* half-Heusler RhSbZr, +1% equibiaxial strain in (110): GLLB-SC calculated minimum direct energy gap 2.252 eV
* HgHfF6 [Fm-3m]: HSE06 calculated minimum direct energy gap 6.508 eV
* AlAs$_4$GaIn$_2$ [P3m1], in the unit cell of In$_2$GaAlP$_4$: HSE06 calculated minimum direct energy gap 1.042 eV
* BaBrClH [Pm]: TM calculated minimum direct energy gap 5.058 eV
* Cs2SnP2 [Ibam]: MS-PBEl calculated minimum direct energy gap 2.007 eV
* H$_6$InRuTl [P312]: DD-RSH-CAM calculated minimum direct energy gap 2.791 eV
* AgCl$_4$Cu$_3$ [I$\bar{4}$2m], +0.8% equibiaxial strain in (001): HSEsol calculated minimum direct energy gap 2.091 eV, strain energy 0.207 meV atom⁻¹, mean in-plane normal stress in the tension-positive convention 0.204 GPa
* KScTi2O6 [Imm2], on the lattice of KScHf2O6: HSE06 calculated minimum direct energy gap 3.702 eV
* LuSbI6 [C2, No. 5]: HSE06+D3(BJ) calculated minimum direct energy gap 3.141 eV, hole effective mass (harmonic mean over directions) 0.905 m_e, G$_{VRH}$ 8.85 GPa, E$_{Hill}$ 22.23 GPa, isotropic Poisson ratio (VRH) 0.255
* Al$_2$GaIn$_2$N$_5$ [R3m], [1$\bar{1}$00] axis strained uniaxially by +1%: HSE06 calculated minimum direct energy gap 1.904 eV
* CsKH2S2 [Pm], -1% biaxial strain in the (100) plane: HISS calculated minimum direct energy gap 4.633 eV
* As$_3$Ga$_4$Sb [P$\bar{4}$m2]: HSE06 calculated minimum direct energy gap 0.995 eV; vs measured: GaAs0.75Sb0.25 (alloy, F-43m): band gap 1.08 eV (film, 300 K, photoemission)
* 1T-stannic selenide, sheared by +3% between the [11$\bar{2}$0] and [1$\bar{1}$00] axes: r²SCAN+rVV10 calculated minimum direct energy gap 1.481 eV; vs measured: unstrained SnSe2 (P-3m1): smallest direct gap 1.62 eV (optical measurement)
* In$_4$S$_2$SeTe$_3$ [P1], +2% equibiaxial strain in (010): DD-RSH-CAM calculated minimum direct energy gap 2.186 eV
* CdLiPS$_4$ [I$\bar{4}$], in the unit cell of LiCdPSe$_4$: DD-RSH-CAM calculated minimum direct energy gap 5.147 eV
* HI$_2$La [R3m]: M08-SO calculated minimum direct energy gap 6.265 eV